compound  space group  method  remark  result  experiment
Li₃LaO  Cmcm, #63  DFT (r2SCAN)  -  total magnetic moment per atom 0.00 Bohr magnetons per atom  -
Ba₃Mn₄Rh₂As₆  I4/mmm, #139  DFT (r2SCAN)  -  formation energy -0.97 eV atom⁻¹  -
NaTlAg₂F₆  P2₁/c, #14  r2SCAN+rVV10  -  formation energy -1.89 eV atom⁻¹  -
cristobalite-type aluminum orthophosphate  I4̄, #82  DFT (PBE)  -  volume per atom 16.1 Å3/atom  AlPO4 (P3121): volume 12.86 Å³/atom (diffraction)
Mg₇NiO₈  P4/mmm, #123  r2SCAN+U  -  total magnetic moment per atom 0.00 Bohr magnetons per atom  -
Er₂AlSi₂  Immm, #71  DFT (r2SCAN)  4f levels left out  calculated VBM–CBM gap 0.00 eV  -
RbMoReAs₂  Amm2, #38  DFT (r2SCAN)  -  formation energy -0.38 eV atom⁻¹  -
K₂CuSb  Cmcm, #63  DFT (PBE)  -  density 3.28 g/cc; energy relative to the most stable decomposition products 1 meV/atom; cohesive energy E_c 2.31 eV atom⁻¹  -